Simulation summary

| Crystal | Space group | observed | Functional | Average volume per atom [Å³/atom] |
|---|---|---|---|---|
| tetragonal Ti2RhPt9 | P4/mmm | - | r²SCAN | 15.0 |
| tetragonal HfPdGa5 | P4/mmm | - | r²SCAN | 17.1 |
| monoclinic Ti2TeSe | P21/c | - | r²SCAN | 20.2 |
| monoclinic YIr3P2 | C2/m | - | r²SCAN | 15.7 |
| triclinic TlCu5V3O13 | P-1 | volume = 12.24 Å³/atom (diffraction) | r²SCAN+U | 12.2 |
| tetragonal CsGe | I41/acd | CsGe (P-43n): volume = 39.77 Å³/atom (296 K, diffraction) | r²SCAN | 39.0 |
| monoclinic Cs3CeEr2S6 | C2/m | - | r²SCAN+rVV10 | 29.1 |
| orthorhombic La3Pt | Cmcm | - | r²SCAN | 32.4 |